Th3Al2 (space group P4/mbm, #127), neutral interstitial N, cell size N_atoms = 30 by r²SCAN+SOC -> density of states within about 0.4 eV of the Fermi level 0.926 states/eV per atom
CdSn3O4 (space group Amm2, #38), freestanding sheet, thickness 1 layer by DFT (LDA) (remark: doubtful) -> ionization energy 5.47 eV
Si2CGe (space group R3m, #160), neutral C antisite on the Si site (next to 1 C), cell size N_atoms = 28 by DFT-r2SCAN -> density of states within about 0.4 eV of the Fermi level 0.037 states/eV per atom
Hf2TiSe6 (space group C2/m), neutral Ti-on-Hf antisite, 27-atom cell, from the pure elements by rev-vdW-DF2 -> formation energy 0.65 eV
In5PAs3Sb (space group R3m), (11-20) surface, 4.3 Å film by PET-MAD-S 1.6 (machine-learned potential) -> surface energy 0.47 J/m²
CaN2 (space group I4/mmm), Ta substituting for Ca, 1 in 8 by DFT-PBEsol -> lattice constant a 3.560 Å, lattice constant c 5.868 Å, mean distance from the doped site to its 10 nearest neighbours 2.370 Å, change in volume per atom -0.162 %
Cu5As2O10 (space group P-1, #2) by DFT-PBEsol -> density of states within about 0.4 eV of the Fermi level 0.336 states/eV per atom, spin polarisation near the Fermi level -23.74 %, largest spin moment on one atom 0.534 μB
SnBiSbTe4 (space group R3m, #160) by DFT-r2SCAN -> computed smallest direct gap 0.434 eV
Ta4N4Se3S (space group I4mm, #107) by DFT-PBEsol -> density 10.84 g/cm³, mean distance to the nearest neighbour 2.320 Å, lattice constant a 5.078 Å, lattice constant c 12.46 Å, mean distance from S to its 13 nearest neighbours 2.901 Å, mean distance from Se to its 13 nearest neighbours 2.908 Å
Hf3ZrMo2N6 (space group R3, #146) by DFT-r2SCAN -> lattice constant a 5.245 Å, lattice constant c 17.21 Å, density 10.96 g/cm³, mean distance to the nearest neighbour 2.242 Å, mean distance from Mo to its 6 nearest neighbours 2.251 Å
GeSiO4 (space group Cmmm), neutral Si vacancy, 24-atom cell, from the pure elements by DFT-PBEsol -> formation energy 14.34 eV
Zr2IrAuSn2 (space group R3m, #160), (11-20) slab, slab thickness = 6.8 Å by DFT-r2SCAN -> work function 4.32 eV
Ca3La3Pb2 (space group R-3m), neutral Ca-on-La antisite, 32-atom cell by DFT-r2SCAN -> mean outward shift of the defect site's first shell of neighbours 0.012 Å, largest shift of a host atom 0.097 Å
Y4CdAs4S (space group R3m, #160) by DFT (LDA) -> computed band gap 0.89 eV
CuSnO2 (space group P4mm, #99), freestanding sheet, 2-layer-thick film by DFT (LDA) (remark: doubtful) -> cleavage energy 0.50 J/m²
carbon, freestanding sheet by RPBE -> work function 3.97 eV
ordered ZnS0.5Te0.5 (space group P3m1, #156), (11-20) slab, slab thickness = 4.0 Å by revPBE -> surface energy 0.14 J/m²
Ta3AlC2 (space group P63/mmc, #194), Zr incorporated on the Ta sublattice (3-fold site), 5.56% Zr substitution by DFT-r2SCAN -> lattice constant a 3.105 Å, lattice constant c 19.20 Å, mean distance from the doped site to its 3 nearest neighbours 2.270 Å, change in volume per atom 0.902 %
Hf2CN (space group P4/mmm, #123), (110) slab, slab thickness = 4.5 Å by DFT-PBEsol -> mean distance to the nearest neighbour 2.203 Å, distance between the film's outermost nuclei 2.369 Å, shortest distance between two atoms 2.165 Å
Al2PbGeI2 (space group P3m1) by PBE+D3 -> formation energy -0.24 eV per atom
β-GaAlO3, neutral O vacancy (next to 2 Al and 1 Ga), cell size N_atoms = 30 by PBE+D3(BJ) -> computed widest gap near the Fermi level 2.628 eV, computed gap between filled and empty levels 2.628 eV; vs measured: GaAlO3 (alloy, R-3c): band gap = 6.45 eV (film, XPS energy-loss onset)
AlCl3, Si substituting for Al in a sheet, 1 in 8 by WC -> net spin moment of the cell 1 μB, largest spin moment on one atom 0.445 μB
Mg2Cd2SeS3 (space group Cm, #8) by DFT-PBEsol -> static dielectric constant 8.2
HfCoNiSi2 (space group I-4m2, #119), neutral Ni antisite on the Si site, 25-site supercell, all Δμ = 0 relative to the elemental phases by PET-OMat-S (machine-learned potential) -> formation energy 1.30 eV